| formula | space group | observed | theory | volume per atom [Å^3/atom] |
|---|---|---|---|---|
| RbSb | P212121 | volume 42.17 Å³/atom (diffraction) | r²SCAN | 43.4 |
| tetragonal Fe2B | I4/mcm | volume 9.24 Å³/atom (diffraction) | rVV10 | 9.0 |
| rutile-type iridium oxide | - | volume 10.68 Å³/atom (diffraction) | optB88-vdW | 10.9 |
| red bronze KMo3O9 | C2/m | volume 13.59 Å³/atom (diffraction) | r2SCAN+rVV10 | 13.2 |
| CsInTe$_{2}$ | C2/c, monoclinic | volume 42.56 Å³/atom (293 K, diffraction) | vdW-DF-cx | 42.5 |
| AuSe | C2/m | volume 23.02 Å³/atom (diffraction) | r2SCAN+D4 | 24.0 |
| bismuth manganite (BiMnO$_{3}$) | C2/c, monoclinic | - | r²SCAN | 12.2 |
| sodium ferrite (NaFeO$_{2}$) | Pna2$_{1}$, orthorhombic | volume 13.60 Å³/atom (diffraction) | BLYP | 14.2 |
| Pr3Ga3Ge2O10S3 | P-62c | - | revPBE+D3 | 15.6 |
| Heusler GaNi$_{2}$V | - | volume 12.23 Å³/atom (diffraction) | GGA-PBEsol | 11.7 |
| hexagonal AlCe$_{3}$ | - | volume 29.27 Å³/atom (diffraction) | r2SCAN+D3 | 25.6 |
| Ca2InNbO6 | P21/c | volume 12.52 Å³/atom (diffraction) | B3LYP | 12.8 |